Computed values

Q: What does DFT-PBEsol give for Mo2TiNb (Cmmm)?
A: The density of states within about 0.2 eV of the Fermi level is 1.051 states/eV per atom, the mean Fermi velocity is 4.096 10⁵ m/s, the shear modulus (Hill average) is 68.09 GPa, the Young's modulus (Hill average) is 184.4 GPa, the Poisson's ratio (Hill average) is 0.354 and the longitudinal speed of sound in a polycrystal is 5.875 km/s.

Task: estimate the DFT-PBE result for ordered Sc0.5Al0.5N (P4/mmm) (-1.5% axial strain along [110] at fixed cross-section).
Answer: hole mass (harmonic mean over directions) 0.282 m_e, energy relative to the unstrained cell 3.086 meV/atom and uniaxial stress, positive in tension -6.384 GPa

As measured, ZnS (F-43m) has a C44 of 46.1 GPa (cubic, 293 K), a Poisson's ratio of 0.28 (Cleartran grade), a longitudinal speed of sound of 5.51 km/s (β), a transverse speed of sound of 2.776 km/s (295 K, Voigt-Reuss-Hill average of measured elastic constants) and a Debye temperature of 315 K (zincblende).
Q: What does DFT-PBEsol give for cubic zinc monosulfide?
A: The elastic constant C44 is 48.40 GPa, the Poisson's ratio (Hill average) is 0.311, the longitudinal speed of sound in a polycrystal is 5.462 km/s, the transverse speed of sound in a polycrystal is 2.859 km/s and the elastic Debye temperature is 355.9 K.

Task: estimate the PET-OMAD-S (machine-learned potential) result for ZrAl (P4/mmm).
Answer: shear modulus (Hill average) 53.00 GPa, Young's modulus (Hill average) 136.1 GPa, highest zone-centre vibration of the computed cell 298.6 cm⁻¹, Poisson's ratio (Hill average) 0.284, longitudinal speed of sound in a polycrystal 5.793 km/s and transverse speed of sound in a polycrystal 3.184 km/s

In the lab, SiO2 (P42/mnm) shows an optical gap of 8.75 eV (single crystal, 290 K, optical absorption threshold).
Task: estimate the SCAN result for stishovite (SiO2) (P42/mnm).
Answer: computed band gap 6.48 eV

Q: What does DFT (r2SCAN) give for ruthenia (RuO2) (P4_2/mnm)?
A: The resistivity times mean free path, ρλ (along c) is 14.49 10⁻¹⁶ Ω m².

Experimentally, unstrained LiF (Fm-3m) has a band gap of 13.7 eV (single crystal, direct).
Task: estimate the GW (G₀W₀@PBE) result for LiF (Fm-3m) (+0.5% uniaxial strain along [001]).
Answer: computed smallest direct gap 13.49 eV

Task: estimate the MACE-MPA-0 (machine-learned potential) result for ZnCSe3 (R-3c).
Answer: bulk modulus 39 GPa

Experiment gives MgO (rock-salt, Fm-3m) at ambient pressure a band gap of 8.0 eV (approximate value).
Task: estimate the GW (G₀W₀@PBEsol) result for magnesium monoxide (MgO) (at p = 1.5 GPa).
Answer: computed band gap 7.30 eV

Q: What does DFT-PBEsol give for YTlS2 (R-3m) (remark: without LO-TO splitting)?
A: The highest zone-center phonon frequency is 266 cm-1.

As measured, ZnSe (F-43m) has a band gap of 2.69 eV (direct).
Q: What does LAK give for zinc monoselenide (ZnSe)?
A: The computed smallest direct gap is 2.116 eV.

Q: What does DFT-PBEsol give for NbZrC2 (P4/mmm)?
A: The transverse speed of sound in a polycrystal is 5.171 km/s and the elastic Debye temperature is 747.7 K.